Calculated properties

Crystal & Space group & System & Theory & Result \\
\hline
KNi2Te2 & I4/mmm & - & DFT-r2SCAN & calculated band gap 0.00 eV \\
FeNiBi2O6 & #7 & - & r2SCAN+U & largest atomic moment 3.50 μB; magnetisation 0.00 T; lead of parallel spins over the best other order -12.5 meV per magnetic atom \\
Mn2LaGe2 & #139 & - & DFT-r2SCAN & density 6.63 g/cm³; energy above competing phases -136 meV/atom; states at Fermi level 0.42 per eV per atom \\
TaAgCl7 & #12 & - & r2SCAN+rVV10 & largest atomic moment 0.36 μB; magnetisation 0.00 T; lead of parallel spins over the best other order -9 meV per magnetic atom \\
InTl2NaF6 & #225 & - & DFT-r2SCAN & density 6.78 g/cm³; cohesive energy 3.84 eV/atom \\
CaCu2P2 & I4/mmm & - & r2SCAN+rVV10 & volume 15.4 Å³ per atom \\
ZnSr2O2I2 & #139 & - & r2SCAN+rVV10 & bulk modulus 36 GPa \\
CoMnO3 & R-3 & - & r2SCAN+U & bulk modulus 194 GPa \\
VFe2NiO6 & #155 & - & DFT-r2SCAN & magnetic moment 0.00 μB per atom \\
thorium oxyselenide & #129 & - & a Pourbaix diagram (r2SCAN, with tabulated energies of ions and oxides) & largest share of its atoms other than O and H that dissolve or leave as gas at pH 7 from −0.7 to 0.7 V 50 %; volume of the solids with oxygen that it turns into where it is least stable at pH 7 from −0.7 to 0.7 V, over its own 0.8; largest driving force to decompose in water at pH 7 from −0.7 to 0.7 V 0.74 eV per atom \\
CuPbF4 & #140 & - & DFT-r2SCAN & magnetic moment 0.00 μB per atom \\
Ag2BiTeI3 & Cm & - & r2SCAN+D4 & density 6.64 g/cm³; energy above competing phases 34 meV/atom \\
CuLa2RbS6 & #12 & - & r2SCAN+rVV10 & volume 25.1 Å³ per atom \\
EuBaLi2Sb2 & #164 & - & r2SCAN+rVV10 & calculated band gap 0.00 eV \\
mercury chromium selenide & #186 & - & DFT-r2SCAN & density 6.60 g/cm³; energy above competing phases 61 meV/atom; cohesive energy 3.15 eV/atom \\
Th2SrI6 & #12 & - & DFT-HSE06 & calculated band gap 0.81 eV \\
RuNiP & #216 & - & DFT-r2SCAN & formation energy -0.59 eV per atom \\
TiLaLiO4 & #129 & - & DFT-r2SCAN & magnetic moment 0.00 μB per atom \\
Bi8Cu2Mn7 & #164 & transition: Curie & PBE linear response & Curie-Weiss temperature by linear response 645 K; magnon bandwidth by linear response 135 meV \\
CaY2O4 & Cmcm & - & DFT-r2SCAN & formation energy -3.61 eV per atom \\
Cr2SiB2 & #65 & - & DFT-r2SCAN & formation energy -0.33 eV per atom \\
Y2CF2 & #164 & - & r2SCAN+rVV10 & density 5.19 g/cm³; energy above competing phases -106 meV/atom; cohesive energy 6.38 eV/atom \\
YbHf3O7 & Cmcm & - & r2SCANh & magnetic moment 0.00 μB per atom \\
MgVO3 & R-3 & - & DFT-r2SCAN & largest atomic moment 0.73 μB; magnetisation 0.00 T \\